DFT results

When BiNbSe4 in Cm is calculated with SCAN, the computed band gap E_g is 0.00 eV.
When manganese metagermanate ilmenite is calculated with PBEsol, the maximum local spin moment is 4.377 μ_B. As measured, it has an ordered moment of 4.6 μB (for Mn, 4.2 K, time-of-flight neutron powder diffraction).
When Ba4Ni2In2O9 in #69 is calculated with PBE+U, the cell parameter a is 8.445 Å, the unit-cell edge length b is 8.656 Å and the lattice constant c is 15.88 Å.
We ran HSE06@PBE on Ca2AlTaO6 in #123 and found that its computed band gap E_g is 3.60 eV.
When ordered In0.5Al0.5Sb in #160 (uniaxial strain ∥ [0001]: -1%) is calculated with SevenNet-0+D3(BJ) (machine-learned potential), the lowest ω_opt(Γ) (< 0 if imaginary) is 45.29 1/cm.
We ran TPSS on klockmannite copper(II) selenide in #194 (remark: doubtful: it includes the strain energy of another functional's geometry) and found that its E_f is -0.03 eV per atom. In experiments on it, the formation enthalpy is -39.5 kJ/mol, or -0.2047 eV/atom (powder, 298.15 K, calorimetry).
When ScAlNb2O8 in C222 is calculated with r2SCAN, the E_f is -3.20 eV per atom.
We ran r2SCAN on Hf2ZrO6 in #164 (under 15 GPa) and found that its relative change in volume ΔV/V_0 is -4.863 %.
When sinoite (disilicon dinitride oxide) is calculated with HSE06@PBE, the computed band gap E_g is 6.60 eV.
We ran PBEsol on Hf5C5O2 in #12 and found that its D(E) averaged from about 0.4 eV below to about 0.4 eV above E_F is 0.151 states/eV per atom.
We ran PBE on alpha-bismuth ferrite and found that its volume is 12.8 Å³ per atom. Experimentally, it has a volume of 12.48 Å³/atom (diffraction).
We ran r2SCAN on PdNiGeSi in Pm and found that its minimum first-shell distance around Ge is 2.369 Å and its maximum first-shell Ge–neighbour separation r_max is 2.814 Å.
We ran HSE06 on BaAl2ZrO6 in P4/mmm and found that its computed minimum direct band gap is 3.490 eV.
We ran r2SCAN on BaCaTi2O6 in #225 and found that its cell parameter a is 7.856 Å, its calculated density is 5.056 g/cm³, its nearest-neighbor distance averaged over all atoms is 2.127 Å, its minimum first-shell distance around O is 1.964 Å and its maximum first-shell O–neighbour separation r_max is 1.964 Å.
We ran PBEsol on ordered Hf0.75Zr0.25O2 in #121 and found that its cell parameter a is 5.052 Å, its lattice constant c is 10.29 Å, its calculated density is 9.541 g/cm³ and its nearest-neighbor distance averaged over all atoms is 2.070 Å.
When wurtzite gallium nitride in #186 (under biaxial strain of +2% in the (0001) plane) is calculated with PBE, the cell parameter a is 3.283 Å, the lattice constant c is 5.199 Å, the calculated density is 5.729 g/cm³, the nearest-neighbor distance averaged over all atoms is 1.980 Å, the minimum first-shell distance around Ga is 1.980 Å and the maximum first-shell Ga–neighbour separation r_max is 1.994 Å. When unstrained GaN (hexagonal, P63mc) is measured, a = 3.19, c = 5.19 Å. When unstrained GaN (wurtzite, P63mc) is measured, the density is 6.1 g/cm³ (300 K).